With r2SCAN, we obtain for Pd7Al2Sn (space group I4/mmm) a mean ε2 over 800–2500 nm (interband only, no Drude term) of 50. With r²SCAN+U shifted to the HSE06 gap, we obtain for CrVMo2O6 (space group R3) a refractive index n (λ → ∞) of 2.43, a high-frequency dielectric constant of 5.92, a refractive index at 589 nm of 2.76, a static electronic birefringence of 0.118, a refractive-index anisotropy at 589 nm of 0.369 and a direct absorption onset at α = 1 μm⁻¹ of 2.07 eV. With r2SCAN, we obtain for Pd5CuSb (space group P4/mmm) a real part ε1 of the complex permittivity for 633 nm light of -6.0 and an ε″(633 nm) of 19. Calculations on NaTcCl5 (space group C2/c) with r²SCAN+rVV10 yield a modulus of the technetium nuclear quadrupole coupling e²Qq/h of 36.8 MHz and a max. NQR freq. (Tc) of 6.07 MHz. With r²SCAN+rVV10, we obtain for La2YInO (space group P4/mmm) a bulk modulus of 76 GPa. With HSE06, we obtain for BiPd2Te2 (space group P63/mmc) a computed band-gap energy (incl. SOC) of 0.00 eV. Calculations on Er2Fe3Si5 (space group P4/mnc) with r2SCAN yield a Fe–Si nearest-neighbor distance of 2.30 Å and an Er–Si nearest-neighbor distance of 2.73 Å. With r2SCAN, we obtain for MgZnAl3 (space group P21/m) a mean atoms-in-molecules (AIM) basin volume for Mg of 6.7 Å^3, a mean atoms-in-molecules (AIM) basin volume for Zn of 24.5 Å^3 and a mean atoms-in-molecules (AIM) basin volume for Al of 18.8 Å^3. With r2SCAN, we obtain for MgOsO4 (space group Cmmm) an n-type DOS effective mass of 11 m_e, an effective density of states for electrons at T = 300 K of 9.3e+20 cm⁻³, a splitting between the lowest and second-lowest conduction bands of 0.28 eV, a mh of 1.5 m_e, a density-of-states mass md* for holes of 8.3 m_e and a valence-band effective DOS at 300 K of 6e+20 cm⁻³. Calculations on Mg2Zr2Ag (space group I4/mmm) with r2SCAN yield an absorption cross section per unit volume of a small sphere in water from 400 to 700 nm of 13 μm²/μm³ and an absorption cross section per unit volume of a small sphere in water from 700 to 1350 nm of 3.9 μm²/μm³. Calculations on MnP-type PdGe (space group Pnma) with r2SCAN (remark: metallic, and in good metals electrons carry most of the heat) yield a κe (Wiedemann–Franz, 300 K) of 48 W m⁻¹ K⁻¹, a Pugh's ratio B/G of 2.63, a longitudinal wave velocity of 4.73 km/s, a S-wave velocity VS of 2.38 km/s, an average elastic wave velocity vm of 2.66 km/s, a T_Debye of 314 K and a κph,min of 0.83 W m⁻¹ K⁻¹. In experiments on it, the Debye temperature is 299 K (orthorhombic MnP-type, ceramic, calorimetric, low-temperature specific heat fit below 6 K). Calculations on Ti5RuIr4 (space group P4/mmm) with r2SCAN yield a plasma energy ħω_p of 5.25 eV, a Fermi velocity vF (rms) of 4.15 ×10⁵ m/s, a product of electrical resistivity ρ and carrier mean free path λ of 7.81 ×10⁻¹⁶ Ω m², a minimum plasma frequency of 3.63 eV, a highest plasma frequency ωp in any direction of 5.90 eV and a ρ0λ along the best axis of 6.23 ×10⁻¹⁶ Ω m². With r2SCAN, we obtain for Cu2FeSnSe4 (space group I-42m) an electric field gradient Vzz at Cu of -0.74 ×10²¹ V/m², an asymmetry parameter of the electric field gradient at Cu of 0.11, a modulus of the copper nuclear quadrupole coupling e²Qq/h of 3.92 MHz, a max. NQR freq. (Cu) of 1.96 MHz, an electric field gradient Vzz at Fe of -12.8 ×10²¹ V/m² and an asymmetry parameter of the electric field gradient at Fe of 0.03. Calculations on MnAuI6 (space group C2/m) with r²SCAN+U+rVV10 yield an atomic volume of 38.0 Å^3/atom. Calculations on CaMg2Pt2 (space group P4/mbm) with r2SCAN yield a modulus of the magnesium nuclear quadrupole coupling e²Qq/h of 3.46 MHz and a max. NQR freq. (Mg) of 0.925 MHz. With r²SCAN+rVV10, we obtain for Sr3PBr3 (space group I4132) a shear modulus of elasticity of 14.7 GPa, a modulus of elasticity of 36.3 GPa, a Poisson's ratio ν of 0.24, a ρ of 3.74 g/cc, a bulk modulus under hydrostatic loading of 23.0 GPa and an elastic anisotropy index Aᵁ of 1.2.